Benchmark for U6Ni (I4/mcm)

Volume
- calculated, DFT-PBE: 19.48 Å³/atom
- calculated, DFT-r2SCAN: 19.17 Å³/atom
- measured: 20.01 Å³/atom (diffraction)

Band gap
- calculated, DFT-PBE: 0.00 eV
- calculated, DFT-r2SCAN: 0.00 eV
- measured: 0 eV (a metal, no gap)

Density
- calculated, DFT-r2SCAN: 18.4 g/cm³
- calculated, DFT-PBE: 18.1 g/cm³
- measured: 17.6 g/cm³
- measured: 17.8 g/cm³ (theoretical density)